Calculated properties

With r2SCAN + spin-orbit coupling, we obtain for Ni8Pd in I4/mmm an orbital moment μ$_{L}$ of Pd for spins parallel to the c axis of 0.023 μ_B and a Pd orbital moment for magnetization along the a axis of 0.024 μ_B.

With r²SCAN, we obtain for V$_{2}$RuIr in Cmcm, orthorhombic an iridium electric field gradient (V$_{zz}$) of 4.33 ×10²¹ V/m², an Ir-site field-gradient asymmetry parameter of 0.60, an absolute value of eQV_zz/h at the iridium nucleus of 85.4 MHz and a highest ν$_{NQR}$(Ir) of 45.2 MHz.

Calculations on Sc2MnSi in Amm2 with r2SCAN + spin-orbit coupling yield a Mn orbital magnetic moment (spin quantization axis along b) of 0.012 μ_B and a Mn orbital moment for magnetization along the a axis of 0.013 μ_B.

With r2SCAN + spin-orbit coupling, we obtain for Sr$_{3}$FeSbO$_{7}$ in I4mm, tetragonal a magnetocrystalline anisotropy constant of -0.022 MJ/m³ and a magnetocrystalline energy of -0.022 meV per magnetic atom.

With HSE, we obtain for C replacing Ga in RuGa$_{2}$ in Fddd, orthorhombic (remark: further charges may be stable) a (1+/1−) CTL above the VBM of 0.12 eV and a (1+/1−) CTL below the CBM of 0.46 eV.

With r2SCAN + spin-orbit coupling, we obtain for Zr$_{2}$N$_{2}$Se in P6$_{3}$/mmc, hexagonal (remark: The undoped crystal's own electrons and holes change the coefficient by 10 μV/K or more up to 10¹⁸ per cm³ at 600 K and up to 10¹⁹ at 900 K, and the second set's often at heavier doping and lower temperature too. Those values hang on the gap, and on giving electrons and holes the same relaxation time. r2SCAN usually makes a gap too narrow. HSE06 gives these bands a gap of 1.13 eV) an intrinsic S at T = 600 K (DOS scattering model) of -54 μV/K.

With r2SCAN shifted to the HSE06 gap, we obtain for Sr3EuIrO6 in R-3c a direct-transition absorption coefficient α(589 nm) of 3.2 per μm.

In the lab, Rh2S3 (Pbcn) shows a band gap of 0.8 eV (300 K, thermal activation) and a band gap of 0.8 eV (orthorhombic, thermal gap). With GW (G₀W₀@r2SCAN), we obtain for Rh$_{2}$S$_{3}$ (rhodium(III) sulfide) in Pbcn, orthorhombic a calculated direct band gap of 0.77 eV, a calculated energy gap including spin-orbit interaction of 0.76 eV and a calculated lowest direct bandgap including spin-orbit interaction of 0.76 eV.

Calculations on DyOs$_{2}$Si$_{2}$ in I4/mmm, tetragonal with r²SCAN yield an osmium electric field gradient (V$_{zz}$) of 17.9 ×10²¹ V/m², an Os-site field-gradient asymmetry parameter of 0.00, an absolute value of eQV_zz/h at the osmium nucleus of 372 MHz and a highest ν$_{NQR}$(Os) of 186 MHz.

With HSE06 + spin-orbit coupling, we obtain for Bi$_{2}$GeSe$_{4}$ in R$\bar{3}$m, rhombohedral an intrinsic c-axis thermopower at 300 K of -3 μV/K.

Calculations on the GeBi$_{2}$Te$_{4}$/WSi$_{2}$N$_{4}$ vdW heterojunction with HSE06 with a spin-orbit shift yield a calculated energy gap of WSi$_{2}$N$_{4}$ of 2.730 eV and a calculated energy gap of GeBi$_{2}$Te$_{4}$ of 0.532 eV.

With r2SCAN + spin-orbit coupling, we obtain for LaCo$_{4}$Ge$_{4}$ in I4/m, tetragonal a magnetocrystalline anisotropy constant of 0.24 MJ/m³ and a magnetocrystalline energy of 0.053 meV per magnetic atom.